Simulation summary

Sr4OI6 [P63mc] by r2SCAN+rVV10 -> volume 34.8 A^3/atom [experiment: volume 35.77 Å³/atom (150 K, diffraction)]
ZrUBa$_3$S$_6$ [R$\bar{3}$c] by r2SCAN+rVV10 -> Zr–S nearest-neighbor distance 2.60 Å, U–S nearest-neighbor distance 2.81 Å, Ba–S nearest-neighbor distance 3.13 Å
In$_2$Sr$_4$N [I4$_1$/amd] by r2SCAN meta-GGA -> real permittivity ε′ at 633 nm 2.5, imaginary part of the dielectric function at 633 nm 17
Mo$_2$WTa [Immm] by r2SCAN meta-GGA -> ε″ (interband, 0.5 eV) 50, ε″ (interband, 0.75 eV) 31, ε″ (interband, 1 eV) 36, ε″ (interband, 1.25 eV) 35, ε″ (interband, 1.5 eV) 32, ε″ (interband, 2 eV) 26
ordered MgGa$_{2.5}$Al$_{0.5}$ [Pbam] by r2SCAN meta-GGA -> perceptual lightness L* 95, CIELAB red-green coordinate a* 1, b* value 1, CIELAB chroma 1
Nb$_4$HfSb$_4$ [I4/m], 121Sb Mössbauer resonance by r2SCAN meta-GGA -> isomer shift (IS) at the Sb site relative to InSb 0.52 mm/s, quadrupole coupling eQV_zz at the Sb site 6.20 mm/s, Sb-site V$_{zz}$ -14.1 ×10²¹ V/m², EFG asymmetry parameter η at the Sb site 0.07
Sc2FePt9 [P4/mmm] by r2SCAN meta-GGA -> magnetic moment 0.43 μ_B/atom
ordered Sr$_{0.5}$Ca$_{0.5}$GaSn [P6$_3$/mmc] by r2SCAN meta-GGA -> mean Bader basin volume V$_{Bader}$ of Sr 21.9 Å³, mean Bader basin volume V$_{Bader}$ of Ca 14.2 Å³, mean Bader basin volume V$_{Bader}$ of Ga 24.0 Å³, mean Bader basin volume V$_{Bader}$ of Sn 38.7 Å³